rhombohedral Mg2Zn3S4Se (space group R3m, #160) by PBEsol (remark: without LO-TO splitting) -> highest phonon wavenumber at q = 0 (without LO–TO splitting) 381 cm⁻¹
tetragonal Ba3Lu2O7 (space group I4/mmm, #139), under an applied pressure of 3 GPa by r²SCAN -> volume 16.2 Å^3/atom
rhombohedral Pb4HgSe3Te2 (space group R3m, #160) by optB88-vdW (remark: without LO-TO splitting) -> highest phonon wavenumber at q = 0 (without LO–TO splitting) 133 cm⁻¹
CdZn2S3 (space group Imm2) by PBEsol (remark: without LO-TO splitting) -> highest phonon wavenumber at q = 0 (without LO–TO splitting) 327 cm⁻¹
Na2CdSnO4 (space group I-4) by r2SCAN+D3(BJ)-ATM -> average electronic part of the relative permittivity 3.314, long-wavelength index of refraction (isotropic average) 1.820, n_e − n_o 0.067
monoclinic VSn2Se4Te2 (space group C2/m, #12), cell parameters taken from VPt2Se4Te2 by r2SCAN+SOC -> density of electronic states g(E) within roughly 0.2 eV on either side of the Fermi level 0.504 states/eV per atom, largest local spin magnetic moment μ_spin 1.882 Bohr magnetons, magnitude of the largest atomic orbital magnetic moment 0.054 Bohr magnetons
rhombohedral LiSc2NbO6 (space group R3, #146), +4.5% biaxial strain parallel to (0001), zero out-of-plane strain by MACE-MPA-0 (machine-learned potential) -> E_strained − E_unstrained 42.49 meV atom⁻¹, mean in-plane stress σ_∥ (positive = tensile) 11.59 GPa
4H-SiC (space group P63mc), at 2.5 GPa by r²SCAN -> arithmetic mean of the Voigt and Reuss shear moduli 206.0 GPa, E_VRH 479.3 GPa, c11 541.5 GPa, c12 117.6 GPa, c13 55.78 GPa [observed: SiC (4H, P63mc) at ambient pressure: C11 = 507 GPa (298 K, Brillouin scattering), C13 = 52 GPa (300 K); SiC (alpha, P63mc) at ambient pressure: shear modulus = 192 GPa (293 K); SiC (hexagonal (4H, 6H), P63mc) at ambient pressure: C12 = 95 GPa (single crystal, one value given for both 4H and 6H); SiC (mixed 4H and 6H, P63mc) at ambient pressure: Young's modulus = 440 GPa (ceramic, 1 wt% C added, 0.22 wt% O in powder, mainly 6H)]
orthorhombic ordered Sc0.75Ga0.25N (space group Cmmm, #65), -1% (010) biaxial strain by r²SCAN -> lowest ω_opt(Γ) (< 0 if imaginary) 70.89 cm⁻¹
hexagonal LaAlGe (space group P-6m2, #187) by HISS (remark: without LO-TO splitting) -> highest phonon wavenumber at q = 0 (without LO–TO splitting) 368 cm⁻¹ [observed: LaAlGe (body-centred tetragonal, I41md): highest zone-centre phonon = 353 cm⁻¹ (single crystal, 300 K, polarised Raman)]
monoclinic LiVSe3 (space group Cm, #8) by BEEF-vdW -> calculated VBM–CBM gap 0.62 eV
cubic Mg3NBi (space group Pm-3m, #221), under an applied pressure of 5 GPa by HSE06 -> calculated VBM–CBM gap 1.44 eV
monoclinic RbCdClBr2 (space group P2_1/m, #11), -1.5% (001) biaxial strain by PBEsol -> total (electronic + ionic) dielectric constant 8.0
trigonal PbAg2S2 (space group P-3m1, #164) by WC -> formation enthalpy -0.27 eV/atom
tetragonal NiCu2Pt (space group P4/mmm, #123) by PBEsol -> lowest ω_opt(Γ) (< 0 if imaginary) 141.7 cm⁻¹, ρ_ph(300 K) in the ab plane 6.337 μΩ cm, ρ_ph(300 K) along c 7.133 μΩ cm, λ_e-ph 0.219, conduction-electron mean free path at 300 K 12.95 nm
tetragonal Li3TaO4 (space group I-42m, #121) by r²SCAN -> volume 11.3 Å^3/atom [observed: Li3TaO4 (C2/c): volume = 9.39 Å³/atom (diffraction)]
orthorhombic AlBiO4 (space group Cmcm, #63) by PBEsol (remark: without LO-TO splitting) -> highest phonon wavenumber at q = 0 (without LO–TO splitting) 688 cm⁻¹
orthorhombic Hf3TiZr4N2 (space group Fmmm, #69) by optB86b-vdW (remark: doubtful: it includes the strain energy of another functional's geometry) -> mixing enthalpy with respect to P4/mmm Hf2Zr2N and P4/mmm Ti2Zr2N 6.417 meV atom⁻¹
Be3Zn2Se5 (space group R3m), on the lattice of Be3Zn2S5 by PBEsol -> lowest ω_opt(Γ) (< 0 if imaginary) 18.17 cm⁻¹, average electronic part of the relative permittivity 6.758, long-wavelength index of refraction (isotropic average) 2.600, n_e − n_o 0.039
MgPbC4N4S4 (space group I-4) by r²SCAN -> volume 20.3 Å^3/atom
MgCdS2 (space group P-4m2), -3.6% biaxial strain in the (001) plane, other dimensions held by BLYP -> calculated VBM–CBM gap 2.13 eV
monoclinic NbMo (space group C2/m, #12) by PBEsol -> isotropic aggregate V_P 5.993 km/s, aggregate shear-wave velocity V_S 2.985 km/s, elastic Debye temperature θ_D 393.2 K [observed: Nb0.5Mo0.5 (alloy, bcc, Im-3m): Debye temperature = 380 K (calorimetric)]
trigonal Ta2CuCS2 (space group P3m1, #156) by r²SCAN -> electrical resistivity at 300 K 51.9 μΩ cm
monoclinic Pd3Pt5B4 (space group Cm, #8) by optPBE-vdW -> formation enthalpy -0.25 eV/atom